Calculated properties

With RS-DDH+SOC, we obtain for MgIn<sub>2</sub>S<sub>4</sub> (P-42m) a calculated E<sub>g</sub>^dir of 3.194 eV.
Calculations on TaB (Cmcm) with PET-OMAD-S (machine-learned potential) yield a volume per atom of 11.1 A^3/atom. In the lab, it shows a volume of 11.21 Å³/atom (diffraction).
With PBEsol, we obtain for Pt<sub>4</sub>CuAl<sub>3</sub> (P4/mmm) (remark: without LO-TO splitting) an ω<sub>max</sub>(Γ) of 346 1/cm.
With PBEsol, we obtain for ordered CuAlS<sub>1.5</sub>Te<sub>0.5</sub> (C2) ((100) in-plane biaxial strain of +2.25%) a volume per atom of 20.3 A^3/atom.
With PET-MAD-S 1.6 (machine-learned potential), we obtain for RaTiO<sub>3</sub> (Pm-3m) a minimum optical phonon frequency ω<sub>min</sub> at the Γ point (imaginary modes negative) of -110.0 1/cm.
With HSEsol, we obtain for PdPtTe<sub>2</sub> (Pmmm) a calculated energy gap of 0.00 eV.
Calculations on InPO4 (Cmcm) (on the lattice of BiPO4) with r2SCAN (remark: without LO-TO splitting) yield an ω<sub>max</sub>(Γ) of 999 1/cm.
With PET-OMAD-S (machine-learned potential), we obtain for MgAl<sub>2</sub>Se<sub>4</sub> (P-42m) an arithmetic mean of the Voigt and Reuss shear moduli of 19.39 GPa, a Young's modulus (Voigt–Reuss–Hill average) of 50.17 GPa, an elastic stiffness c11 of 61.71 GPa, an elastic stiffness c12 of 44.24 GPa, an elastic stiffness c13 of 26.45 GPa and an elastic stiffness c33 of 53.22 GPa.